DFT results

| Compound | Symmetry | Case | Method | Result | experimental value |
|---|---|---|---|---|---|
| CuNbO<sub>3</sub> | C2/m, No. 12 | +2% biaxial strain in the (001) plane | r²SCANh | calculated band gap 1.90 eV | unstrained CuNbO3 (C2/m): band gap 2.0 eV |
| 2H-VTe2 | P63/mmc | on the lattice of MoTe2 | DFT-LDA | density of states within about 0.2 eV of the Fermi level 0.791 states/eV per atom; spin polarisation near the Fermi level -0.66 %; largest spin moment on one atom 0.654 μB | - |